{"compound": "Nb4VMo", "space_group": "P-3m1, no. 164", "method": "HSE06", "formation energy [eV atom⁻¹]": 0.00}
{"compound": "orthorhombic OsB2", "space_group": "Pmmn", "system": "-1% biaxial strain in the (001) plane", "method": "rMS-RPBEl", "average volume per atom [Å³/atom]": 9.0, "observed": "unstrained OsB2 (Pmmn): volume 9.14 Å³/atom (diffraction)"}
{"compound": "Ti6Ga2C", "space_group": "P4/mmm, no. 123", "method": "MACE-MPA-0 (machine-learned potential)", "min. optical phonon freq. at Γ (imag. as negative) [cm^-1]": 123.7}
{"compound": "MgCdZn2Se2S2", "space_group": "C2, no. 5", "method": "r2SCAN+D3(BJ)-ATM", "m_e* [m0]": 0.18}
{"compound": "YZrP", "space_group": "Fmmm, no. 69", "method": "MACE-MPA-0 (machine-learned potential)", "highest Γ-point phonon frequency of the simulation cell [cm^-1]": 255.4}
{"compound": "TiIr2Zn", "space_group": "P4/mmm, no. 123", "method": "HSE12", "calculated energy band gap [eV]": 0.00}
{"compound": "CdHg2Zn2Se5", "space_group": "R3m, no. 160", "method": "HSE06", "formation energy [eV atom⁻¹]": -0.60}
{"compound": "ordered HgS0.25Te0.75", "space_group": "Cm, no. 8", "method": "optB88-vdW", "average volume per atom [Å³/atom]": 32.6}
{"compound": "Rb2SrMgBi2", "space_group": "P-4m2, no. 115", "method": "LDA", "remark": "doubtful", "m_h* (harmonic average over directions) [m0]": 2.099}
{"compound": "PbB2ZrS5O", "space_group": "P1, no. 1", "method": "r2SCAN", "relative permittivity ε_r (electronic contribution, averaged over directions)": 7.032, "long-wavelength index of refraction (isotropic average)": 2.652}
{"compound": "Sr2MgAl", "space_group": "R3m, no. 160", "method": "HSE06", "formation energy [eV atom⁻¹]": -0.06}
{"compound": "Mg2Cd3S2Te3", "space_group": "Imm2, no. 44", "method": "PBEsol", "formation energy [eV atom⁻¹]": -0.67}
{"compound": "Ca2CdTeO6", "space_group": "R3, no. 146", "method": "CHGNet 0.3.0+D3(BJ) (machine-learned potential)", "average volume per atom [Å³/atom]": 13.3}
{"compound": "InAl2GaAs2Sb2", "space_group": "Pm, no. 6", "system": "+0.75% (010) biaxial strain", "method": "HSE06", "calculated energy band gap [eV]": 0.68}
{"compound": "TlTeS", "space_group": "P1, no. 1", "method": "HSE06", "remark": "doubtful", "m_e* [m0]": 0.31}
{"compound": "K2TlPO4", "space_group": "Imm2, no. 44", "method": "PBEsol", "VRH shear modulus G [GPa]": 15.84, "Young's modulus (Voigt–Reuss–Hill average) [GPa]": 41.07, "VRH Poisson's ratio": 0.296, "longitudinal wave speed c_L in a polycrystal [km s⁻¹]": 3.457, "transverse sound velocity v_t of the polycrystalline aggregate [km s⁻¹]": 1.861}
{"compound": "LaLuTa2O8", "space_group": "C2, no. 5", "method": "r2SCAN+D3(BJ)", "min. optical phonon freq. at Γ (imag. as negative) [cm^-1]": 100.2, "relative permittivity ε_r (electronic contribution, averaged over directions)": 4.384, "long-wavelength index of refraction (isotropic average)": 2.094}
{"compound": "BaLaAl2Ge2", "space_group": "P-3m1, no. 164", "method": "PET-OMat-S (machine-learned potential)", "min. optical phonon freq. at Γ (imag. as negative) [cm^-1]": 72.48}
{"compound": "CdSnP2 chalcopyrite", "method": "HSE06", "calculated energy band gap [eV]": 1.16, "observed": "band gap 1.17 eV (chalcopyrite, 298 K, direct)"}
{"compound": "AgAuSn", "space_group": "F-43m, no. 216", "method": "HSE06", "average volume per atom [Å³/atom]": 22.5}
{"compound": "Ba2Mn2FeCoP4", "space_group": "C222, no. 21", "method": "r2SCAN", "remark": "doubtful: the cells may be in different spin or electronic states, so their differences needn't come from the stated change", "DOS within ~0.4 eV of E_F [states/eV per atom]": 0.769, "highest Γ-point phonon frequency of the simulation cell [cm^-1]": 430.7, "mixing energy relative to BaMnCoP2 and BaMnFeP2 in the I-4m2 structure [meV atom⁻¹]": 94.25}
{"compound": "ordered Ge0.6Si0.4", "space_group": "R-3m, no. 166", "method": "PBEsol", "remark": "without LO-TO splitting", "top zone-centre optical mode [cm^-1]": 465}
{"compound": "RbLiWO4", "space_group": "I-4, no. 82", "method": "PBEsol", "C33 [GPa]": 23.00, "C44 [GPa]": 6.98, "VRH Poisson's ratio": 0.280, "longitudinal wave speed c_L in a polycrystal [km s⁻¹]": 2.851, "transverse sound velocity v_t of the polycrystalline aggregate [km s⁻¹]": 1.576, "θ_D from the mean sound velocity [K]": 197.4}
{"compound": "Mg2Sc2MoWO8", "space_group": "C2/m, no. 12", "system": "at p = 5 GPa", "method": "r2SCAN+D3(BJ)-ATM", "remark": "not the ground state", "magnetization M [μ_B/atom]": 0.00}
{"compound": "MgCd3S2Se2", "space_group": "Fmm2, no. 42", "method": "LDA", "m_h* (harmonic average over directions) [m0]": 0.279}
{"compound": "BeLiVO4", "space_group": "I-4, no. 82", "system": "+0.75% (100) biaxial strain", "method": "PBEsol", "average volume per atom [Å³/atom]": 11.1}
{"compound": "Rh5Zn", "space_group": "P4/mmm, no. 123", "system": "+0.8% (001) biaxial strain", "method": "r2SCAN", "average volume per atom [Å³/atom]": 13.7}
{"compound": "ScSb3SeTe5", "space_group": "Pm, no. 6", "method": "LDA", "m_e* [m0]": 0.21}
{"compound": "WRu5Al4", "space_group": "P4/mmm, no. 123", "method": "PBEsol", "C33 [GPa]": 349.3, "C44 [GPa]": 136.5, "VRH Poisson's ratio": 0.294, "longitudinal wave speed c_L in a polycrystal [km s⁻¹]": 6.261, "transverse sound velocity v_t of the polycrystalline aggregate [km s⁻¹]": 3.381, "θ_D from the mean sound velocity [K]": 472.3}
{"compound": "AgPb2Br5", "space_group": "C2/c", "system": "at 2 GPa", "method": "PBEsol0+SOC", "calculated energy band gap [eV]": 3.01}
{"compound": "LiLa2CuO2S2", "space_group": "P-4m2, no. 115", "system": "-0.8% (100) biaxial strain", "method": "PBEsol", "total energy per atom referenced to zero strain [meV atom⁻¹]": 1.119, "mean in-plane stress σ_∥ (positive = tensile) [GPa]": -1.375}
{"compound": "CsKRbBiF6", "space_group": "R3, no. 146", "method": "DD-PBE0", "calculated energy band gap [eV]": 8.78}